DFT results

Compound, Symmetry, System, Method, Remark, Result, expt.
IrAl2, Immm, -, r2SCAN, doubtful: it includes the strain energy of another functional's geometry, formation energy per atom -0.85 eV per atom, -
ordered Ge0.1Sn0.9, R3m, under biaxial strain of -1.5% in the (0001) plane, SevenNet-l3i5 (machine-learned potential), -, atomic volume 34.6 Å3/atom, -
In2ScKBr6, R3, -, HISS+SOC, -, computed minimum vertical band gap 4.059 eV, -
SrPdH6, R-3m, on the lattice of SrNiH6, r2SCAN, -, mean nearest-neighbour distance 1.734 angstrom; average distance from the Pd site to its 6 nearest neighbors 1.612 angstrom, -
BN, F-43m, -1.5% uniaxial strain along [111], r2SCAN, -, atomic volume 5.8 Å3/atom, unstrained BN (F-43m): volume = 5.91 Å³/atom (diffraction)
CsZn4BiAs2, P4/mmm, at 1.5 GPa, HSE06, doubtful, computed minimum vertical band gap 0.229 eV, -
Zn7S3SeTe3, R3m, -, PET-OMat-S (machine-learned potential), without LO-TO splitting, top zone-centre optical mode 311 cm-1, -
CaNiF6, R-3, -, AM05, -, atomic volume 13.5 Å3/atom, -
Zn5PbS4Te2, Cm, -, LDA, -, computed E_g 1.18 eV, -
Ga3AsBi2, Cmc21, -, r2SCAN, -, formation energy per atom -0.12 eV per atom, -
AgTl2TaO4, Cm, on the lattice of KTl2TaO4, HSE06, without LO-TO splitting, top zone-centre optical mode 830 cm-1, -
CoSnGe, F-43m, -, r2SCAN, -, polycrystalline Poisson's ratio ν (Hill average) 0.364; longitudinal sound velocity v_l (polycrystalline) 4.529 km s⁻¹; transverse sound velocity v_t of the polycrystalline aggregate 2.093 km s⁻¹; elastic Debye temperature θ_D 272.8 K, -
Cd4Au, I4/mmm, -, HISS, doubtful: this method may have relaxed the cell to another structure than the given one, atomic volume 20.6 Å3/atom, -
Pt3S2Se4, P3m1, -, rVV10, -, atomic volume 20.8 Å3/atom, -
ordered In0.5Ga0.5S0.25Te0.75, P3m1, -, PET-OMAD-S+D3(BJ) (machine-learned potential), without LO-TO splitting, top zone-centre optical mode 286 cm-1, -
ordered Ba2.5Ca1.5Cd, P1, -, MACE-MPA-0 (machine-learned potential), -, transverse sound velocity v_t of the polycrystalline aggregate 1.361 km s⁻¹; elastic Debye temperature θ_D 125.5 K, -